Simulation summary

r2SCAN meta-GGA run on Ba₂AlH₇ [No. 15] finished: cell volume per atom = 14.1 Å³/atom [lab value: volume = 14.09 Å³/atom (diffraction)]
r2SCAN+rVV10 run on CaFeGe [No. 129] finished: cell volume per atom = 19.8 Å³/atom
r2SCAN meta-GGA run on SrMgSbF [P4/nmm] finished: cell volume per atom = 23.6 Å³/atom
r2SCAN meta-GGA run on Cs₂Rh₃Tl₂Pb₅ [No. 189] finished: cell volume per atom = 29.3 Å³/atom
optB86b-vdW run on HgGaI₃Br [No. 2] finished: cell volume per atom = 37.1 Å³/atom
r2SCAN meta-GGA run on Ca₂MnS₃ [No. 164] finished: cell volume per atom = 21.1 Å³/atom
DFT (PBE) run on Cs₂HgTe [No. 225] finished: cell volume per atom = 47.3 Å³/atom
r2SCAN+rVV10 run on Sr3UO6 [P21/c] finished: cell volume per atom = 16.0 Å³/atom [lab value: volume = 16.09 Å³/atom (diffraction)]
r2SCAN meta-GGA run on CsPb₃O₆ [No. 8] finished: cell volume per atom = 22.2 Å³/atom
r2SCAN meta-GGA run on Li₅CoN₂ [No. 191] finished: cell volume per atom = 11.0 Å³/atom
r2SCAN meta-GGA run on CsTi₂Se₂ [No. 139] finished: cell volume per atom = 25.7 Å³/atom
DFT (PBE) run on Nd₂MgSiO₆ [No. 225], no spin finished: cell volume per atom = 10.9 Å³/atom
r2SCAN meta-GGA run on ThSnN₃ [No. 55] finished: cell volume per atom = 15.0 Å³/atom
r2SCAN meta-GGA run on LaSi₂ [No. 131] finished: cell volume per atom = 21.7 Å³/atom
r2SCAN meta-GGA run on Be₁₅Al₂Si₂C₁₁ [No. 156] finished: cell volume per atom = 7.8 Å³/atom
DFT-LDA run on GeP₂ [No. 113] finished: cell volume per atom = 19.0 Å³/atom
r2SCAN+rVV10 run on CdSeO3 [Pnma] finished: cell volume per atom = 13.4 Å³/atom [lab value: volume = 13.43 Å³/atom (298 K, diffraction)]
r2SCAN meta-GGA run on Ti₂Cu₃Al [No. 194], no spin finished: cell volume per atom = 13.8 Å³/atom
r2SCAN meta-GGA run on KSi₃AsSe₅ [No. 1] finished: cell volume per atom = 26.6 Å³/atom
r2SCAN meta-GGA run on MnTh₃Sb₃N₃ [No. 129] finished: cell volume per atom = 22.7 Å³/atom
r2SCAN+U run on Mg₂NiFeO₄ [No. 74] finished: cell volume per atom = 9.5 Å³/atom
r2SCAN+D4 run on beta-TeI [C2/m] finished: cell volume per atom = 39.7 Å³/atom [lab value: volume = 37.97 Å³/atom (diffraction)]
HSE06 hybrid DFT run on ThNF [No. 129] finished: cell volume per atom = 16.0 Å³/atom
r2SCAN meta-GGA run on HoPt4Sb [F-43m] finished: cell volume per atom = 18.3 Å³/atom